Simulation summary

| formula | space group | case | method | remark | calculated VBM–CBM gap [eV] | lab value |
|---|---|---|---|---|---|---|
| GeBi3SbS7 | P3m1 | - | rev-vdW-DF2 | - | 0.52 | - |
| AlGaIn2Sb4 | P-42m | - | AM05 | doubtful: so small a gap may close between the k-points | 0.05 | - |
| TaW4 | C2/m | -1.2% isotropic strain within the (001) plane | PBEsol | - | 0.00 | - |
| BiCl6K2Rb | Fm-3m | at p = 4.5 GPa | HSE06 | - | 4.44 | - |
| AgInOSe | I2_12_12_1 | - | PBE | - | 0.00 | - |
| cubic GaN | - | - | B3LYP | - | 3.27 | band gap 3.3 eV (zincblende, 0 K) |
| O8Si3Sn | C2/m | - | r²SCAN | - | 4.42 | - |
| AlInO2 | R-3m | - | r²SCAN+D3(BJ) | - | 0.00 | - |
| MgGeN2 | R-3m | -1.6% uniaxial strain along [0001] | HSEsol | - | 3.50 | MgGeN2 (Pna21): band gap 4.28 eV (film, optical transmittance) |
| W3Mo2N5 | Cm | - | r²SCAN | - | 0.00 | - |
| CdHgSe2 | P-4m2 | at p = 3 GPa | B3LYP | - | 1.12 | - |
| PbS2Sn | - | free-standing 2D crystal | GLLB-SC | - | 2.52 | - |
| BiInSb2 | P-4m2 | cell parameters taken from InAuSb2 | HSE06 | - | 0.00 | - |
| 3C-CSi | - | - | RPBE | - | 1.37 | band gap 2.39 eV (3C, 298 K) |
| NiTi2Zn | P4/mmm | cell parameters taken from Mn2NiZn | PBEsol | - | 0.00 | - |
| BaLa2HfO6 | R32 | at 6 GPa | rSCAN | - | 2.71 | - |